Computed values

Calculations on TaMo3N2 (space group C2/m, No. 12) with PET-OMat-S (machine-learned potential) yield a shear modulus (Hill average) of 108.3 GPa, a Young's modulus (Hill average) of 286.7 GPa, a Poisson's ratio (Hill average) of 0.323, a longitudinal speed of sound in a polycrystal of 6.137 km/s, a transverse speed of sound in a polycrystal of 3.136 km/s and an elastic Debye temperature of 451.0 K.

Calculations on Mg5Se4Te (space group I-4m2) with PET-OMAD-S (machine-learned potential) yield a shear modulus (Hill average) of 12.74 GPa, a Young's modulus (Hill average) of 34.81 GPa, an elastic constant C11 of 64.74 GPa, an elastic constant C12 of 28.86 GPa, an elastic constant C13 of 37.95 GPa and an elastic constant C33 of 51.30 GPa.

With optB88-vdW, we obtain for double perovskite Cs2AgInBr6 a shear modulus (Hill average) of 10.35 GPa, a Young's modulus (Hill average) of 27.46 GPa, an elastic constant C11 of 42.46 GPa, an elastic constant C12 of 18.32 GPa, an elastic constant C44 of 9.34 GPa and a Poisson's ratio (Hill average) of 0.327.

Calculations on Fe5Rh4Ir (space group P4/m, No. 83) with MACE-MPA-0 (machine-learned potential) yield a shear modulus (Hill average) of 56.75 GPa, a Young's modulus (Hill average) of 155.6 GPa, an elastic constant C11 of 288.5 GPa, an elastic constant C12 of 126.8 GPa, an elastic constant C13 of 187.4 GPa and an elastic constant C33 of 229.2 GPa.

Calculations on rock-salt YSb (space group Fm-3m) (on the lattice of YBi) with CHGNet 0.3.0 (machine-learned potential) yield a shear modulus (Hill average) of 10.19 GPa, a Young's modulus (Hill average) of 27.79 GPa, an elastic constant C11 of 50.79 GPa, an elastic constant C12 of 25.54 GPa, an elastic constant C44 of 8.83 GPa and a Poisson's ratio (Hill average) of 0.364.

With PET-MAD-S 1.6 (machine-learned potential), we obtain for ZrNbN2 (space group Fd-3m, No. 227) a shear modulus (Hill average) of 102.1 GPa, a Young's modulus (Hill average) of 266.9 GPa, a highest zone-centre vibration of the computed cell of 497.4 cm⁻¹, an energy relative to the P4/mmm order of -22.48 meV/atom, a Poisson's ratio (Hill average) of 0.307 and a longitudinal speed of sound in a polycrystal of 6.909 km/s.

Calculations on CdZnGeO4 (space group Imma, No. 74) with MACE-MPA-0 (machine-learned potential) yield a shear modulus (Hill average) of 46.71 GPa and a Young's modulus (Hill average) of 127.3 GPa.

With CHGNet 0.3.0 (machine-learned potential), we obtain for WMoS3O (space group P1, No. 1) a shear modulus (Hill average) of 35.68 GPa, a Young's modulus (Hill average) of 94.37 GPa, a highest zone-centre vibration of the computed cell of 541.2 cm⁻¹, a Poisson's ratio (Hill average) of 0.323, a longitudinal speed of sound in a polycrystal of 4.660 km/s and a transverse speed of sound in a polycrystal of 2.385 km/s.

Calculations on Cd5HgTe6 (space group P3m1, No. 156) with MACE-MPA-0 (machine-learned potential) yield a shear modulus (Hill average) of 11.90 GPa, a Young's modulus (Hill average) of 31.89 GPa, an elastic constant C11 of 50.82 GPa, an elastic constant C12 of 28.93 GPa, an elastic constant C13 of 20.17 GPa and an elastic constant C33 of 58.50 GPa.

With PBEsol, we obtain for In4AsPN2 (space group P-42m, No. 111) a shear modulus (Hill average) of 31.09 GPa, a Young's modulus (Hill average) of 83.33 GPa, an elastic constant C11 of 119.5 GPa, an elastic constant C12 of 71.59 GPa, an elastic constant C13 of 72.82 GPa and an elastic constant C33 of 109.1 GPa.

Calculations on CrAsO4 (space group Cmcm, No. 63) with PET-OMat-S+D3(BJ) (machine-learned potential) (remark: not the ground state) yield a shear modulus (Hill average) of 64.54 GPa, a Young's modulus (Hill average) of 161.0 GPa, a Poisson's ratio (Hill average) of 0.247, a longitudinal speed of sound in a polycrystal of 6.458 km/s, a transverse speed of sound in a polycrystal of 3.742 km/s and an elastic Debye temperature of 548.4 K.

With PET-OMat-S (machine-learned potential), we obtain for GdTaP2Cl2 (space group R-3m) a shear modulus (Hill average) of 13.61 GPa, a Young's modulus (Hill average) of 38.22 GPa, an elastic constant C11 of 89.38 GPa, an elastic constant C12 of 72.25 GPa, an elastic constant C13 of 52.27 GPa and an elastic constant C33 of 74.97 GPa.

With MACE-MPA-0 (machine-learned potential), we obtain for B2PN (space group P-4m2, No. 115) (remark: doubtful: it relaxed to a cell whose proportions differ from the given one's by over 8%) a shear modulus (Hill average) of 89.49 GPa, a Young's modulus (Hill average) of 227.7 GPa, an elastic constant C11 of 242.0 GPa, an elastic constant C12 of 58.39 GPa, an elastic constant C13 of 177.4 GPa and an elastic constant C33 of 376.5 GPa.

Calculations on ZnSiO3 (space group Cm, No. 8) with MACE-MPA-0 (machine-learned potential) (remark: doubtful: it relaxed to a cell whose proportions differ from the given one's by over 8%) yield a shear modulus (Hill average) of 29.12 GPa, a Young's modulus (Hill average) of 77.93 GPa, a Poisson's ratio (Hill average) of 0.338, a longitudinal speed of sound in a polycrystal of 5.305 km/s, a transverse speed of sound in a polycrystal of 2.624 km/s and an elastic Debye temperature of 393.1 K.

With EAM (force field), we obtain for PtNiCu2 (space group R3m, No. 160) a shear modulus (Hill average) of 47.73 GPa, a Young's modulus (Hill average) of 128.8 GPa, an elastic constant C11 of 224.3 GPa, an elastic constant C12 of 113.6 GPa, an elastic constant C13 of 90.26 GPa and an elastic constant C33 of 240.5 GPa.

With PET-MAD-S 1.6+D3(BJ) (machine-learned potential), we obtain for NaLiHfMoO6 (space group R3, No. 146) a shear modulus (Hill average) of 58.23 GPa, a Young's modulus (Hill average) of 146.1 GPa, an elastic constant C11 of 181.7 GPa, an elastic constant C12 of 51.79 GPa, an elastic constant C13 of 57.86 GPa and an elastic constant C33 of 194.4 GPa.

Calculations on rock-salt SnSe with optB88-vdW yield a shear modulus (Hill average) of 28.71 GPa, a Young's modulus (Hill average) of 71.91 GPa, an elastic constant C11 of 123.0 GPa, an elastic constant C12 of 11.07 GPa, an elastic constant C44 of 17.73 GPa and a Poisson's ratio (Hill average) of 0.252. In the lab, SnSe (Pnma) shows a shear modulus of 9.7 GPa (ultrasonic pulse echo). In the lab, SnSe (α, Pnma) shows a Young's modulus of 39 GPa and a Poisson's ratio of 0.22.

Calculations on Hf3Mo3CN5 (space group P2/m) with PET-MAD-S 1.6 (machine-learned potential) yield a shear modulus (Hill average) of 84.17 GPa, a Young's modulus (Hill average) of 227.2 GPa, a Poisson's ratio (Hill average) of 0.349, a longitudinal speed of sound in a polycrystal of 5.645 km/s, a transverse speed of sound in a polycrystal of 2.716 km/s and an elastic Debye temperature of 409.0 K.

Calculations on ordered Cd0.5Hg0.5Se0.5Te0.5 (space group P3m1, No. 156) with Stillinger-Weber (force field) yield a shear modulus (Hill average) of 19.50 GPa, a Young's modulus (Hill average) of 51.36 GPa, an elastic constant C11 of 74.46 GPa, an elastic constant C12 of 35.41 GPa, an elastic constant C13 of 30.77 GPa and an elastic constant C33 of 77.18 GPa.

With PET-OMat-S (machine-learned potential), we obtain for WPt2Si3 (space group Pmc21) a shear modulus (Hill average) of 88.39 GPa, a Young's modulus (Hill average) of 229.6 GPa, a Poisson's ratio (Hill average) of 0.299, a longitudinal speed of sound in a polycrystal of 5.046 km/s, a transverse speed of sound in a polycrystal of 2.703 km/s and an elastic Debye temperature of 363.9 K.

Calculations on Cu2O (space group Pn-3m) with PET-MAD-S 1.6 (machine-learned potential) yield a shear modulus (Hill average) of 9.36 GPa, a Young's modulus (Hill average) of 27.41 GPa, an elastic constant C11 of 145.8 GPa, an elastic constant C12 of 119.0 GPa, an elastic constant C44 of 7.35 GPa and a Poisson's ratio (Hill average) of 0.464. Experimentally, it has a shear modulus of 10.3 GPa (single crystal, ultrasonic), a Young's modulus of 30.12 GPa, a C11 of 121 GPa (cuprite, simple cubic, quoted earlier experiment), a C12 of 105 GPa (cuprite, simple cubic, quoted earlier experiment), a C44 of 10.9 GPa (4 K, ultrasonic pulse echo) and a Poisson's ratio of 0.455 (Cu2O type, Hill average from single-crystal elastic constants, ultrasonic pulse).

With SevenNet-l3i5 (machine-learned potential), we obtain for TiWC (space group P3m1) a shear modulus (Hill average) of 83.45 GPa, a Young's modulus (Hill average) of 222.9 GPa, an elastic constant C11 of 332.6 GPa, an elastic constant C12 of 139.8 GPa, an elastic constant C13 of 183.3 GPa and an elastic constant C33 of 370.5 GPa.

With PET-OMat-S (machine-learned potential), we obtain for Ru2Ni2CuAl5 (space group P2/m, No. 10) a shear modulus (Hill average) of 86.28 GPa, a Young's modulus (Hill average) of 220.1 GPa, a Poisson's ratio (Hill average) of 0.275, a longitudinal speed of sound in a polycrystal of 6.458 km/s, a transverse speed of sound in a polycrystal of 3.597 km/s and an elastic Debye temperature of 508.5 K.

With MACE-MPA-0 (machine-learned potential), we obtain for ordered Mg0.5Zn0.5Sc2O4 (space group F-43m, No. 216) a shear modulus (Hill average) of 70.24 GPa, a Young's modulus (Hill average) of 182.1 GPa, an elastic constant C11 of 217.8 GPa, an elastic constant C12 of 114.4 GPa, an elastic constant C44 of 86.25 GPa and a Poisson's ratio (Hill average) of 0.296.

Calculations on K2BiNbO6 (space group Fm-3m, No. 225) with PBE yield a shear modulus (Hill average) of 86.35 GPa, a Young's modulus (Hill average) of 199.4 GPa, an elastic constant C11 of 259.7 GPa, an elastic constant C12 of 14.39 GPa and an elastic constant C44 of 68.06 GPa.

With LDA, we obtain for ordered MoSe0.5Te1.5 (space group P-6m2, No. 187) (ordered, space group P3m1, 15% unlike pairs) a shear modulus (Hill average) of 34.20 GPa, a Young's modulus (Hill average) of 82.49 GPa, a highest zone-centre vibration of the computed cell of 333.6 cm⁻¹ and a Poisson's ratio (Hill average) of 0.206.

With PBEsol, we obtain for ordered Ga0.25In0.25Al0.5N (space group P2/m, No. 10) a shear modulus (Hill average) of 143.5 GPa, a Young's modulus (Hill average) of 356.0 GPa, a Poisson's ratio (Hill average) of 0.240, a longitudinal speed of sound in a polycrystal of 8.154 km/s and a transverse speed of sound in a polycrystal of 4.769 km/s.

With PBE, we obtain for elpasolite Cs2NaLaCl6 (space group Fm-3m) a shear modulus (Hill average) of 8.45 GPa, a Young's modulus (Hill average) of 21.69 GPa, an elastic constant C11 of 32.14 GPa, an elastic constant C12 of 8.90 GPa and an elastic constant C44 of 6.82 GPa.

Calculations on Ni9Al2Ge (space group P4/mmm, No. 123) with SevenNet-l3i5 (machine-learned potential) yield a shear modulus (Hill average) of 74.46 GPa, a Young's modulus (Hill average) of 198.1 GPa, an elastic constant C11 of 255.3 GPa, an elastic constant C12 of 165.9 GPa, an elastic constant C13 of 164.8 GPa and an elastic constant C33 of 252.0 GPa.

Calculations on KFeSSe (space group Cc) with MACE-MPA-0 (machine-learned potential) (remark: not the ground state) yield a shear modulus (Hill average) of 7.42 GPa and a Young's modulus (Hill average) of 19.66 GPa.

Calculations on Pb3CGe2 (space group Cm) with PET-MAD-S 1.6 (machine-learned potential) yield a shear modulus (Hill average) of 20.88 GPa, a Young's modulus (Hill average) of 55.18 GPa, a Poisson's ratio (Hill average) of 0.321, a longitudinal speed of sound in a polycrystal of 3.168 km/s, a transverse speed of sound in a polycrystal of 1.626 km/s and an elastic Debye temperature of 180.1 K.

With PBEsol, we obtain for ordered Sn0.5Si0.5O2 (space group Cmmm, No. 65) a shear modulus (Hill average) of 128.8 GPa and a Young's modulus (Hill average) of 328.0 GPa.